HSE06+D3 gives CF4 (Cmc21) (at a pressure of 1 GPa) (remark: doubtful) a hole conductivity effective mass (directional harmonic mean) of 7.835 m0. PET-MAD-S 1.6 (machine-learned potential) gives Rh6CoNiAl8 (I4/mmm) (+1.5% biaxial strain in the (001) plane) a strain energy Es of 5.862 meV/atom and a mean in-plane stress σ∥ (positive = tensile) of 4.785 GPa. Experiment gives TiGe2 (TiSi2 type, Fddd) a density of 6.69 g/cm³ (X-ray). DFT (r2SCAN) predicts that titanium germanide (TiGe2) (I4/mmm) has a crystal density of 6.661 g/cm^3, an avg. NN distance rNN of 2.752 angstrom, a lattice parameter a of 3.356 angstrom, a lattice constant c of 8.552 angstrom and an average distance from the Ti site to its 10 nearest neighbors of 2.778 angstrom. Measurements on CaAl2S4 (Fddd) find a band gap of 4.83 eV (single crystal, 13 K, optical absorption). PBEsol+D3(BJ) predicts that calcium aluminum sulfide (CaAl2S4) (I422) has a calculated minimum direct band gap of 3.579 eV. SCAN gives copper indium gallium sulfide (Cu2InGaS4) (I-42m) (remark: doubtful: it includes the strain energy of another functional's geometry) a formation energy per atom of -0.67 eV per atom. DFT (r2SCAN) predicts that Sc3C2Ge (P63/mmc) (-0.75% equibiaxial strain in (11-20)) has a volume per atom of 15.4 A^3/atom. DFT-PBEsol predicts that the Co-Pt-Ni-Al compound Co2Pt2NiAl5 (Amm2) (+2.4% [010] uniaxial strain) has a volume per atom of 12.7 A^3/atom. DFT-PBEsol predicts that Al4P3Bi (I-42m) has a G_Hill of 38.60 GPa, a Hill Young's modulus EH of 98.48 GPa, an elastic modulus C11 of 108.8 GPa, an elastic modulus C12 of 55.20 GPa and an elastic modulus C13 of 56.00 GPa. DFT (LDA) predicts that ZnPb2S2Se (C2) has a formation energy per atom of -0.55 eV per atom. DFT-PBEsol predicts that the Y-Zn-Al compound Y2ZnAl (P4/mmm) has a θD from elastic constants of 335.5 K. rev-vdW-DF2 gives GeAs4STe6 (P-3m1) (+0.5% biaxial strain in the (0001) plane) a volume per atom of 26.9 A^3/atom. DFT-PBEsol gives PbMg4S3Se2 (Imm2) (in the unit cell of PbCd4S3Se2) a calculated band gap of 1.62 eV.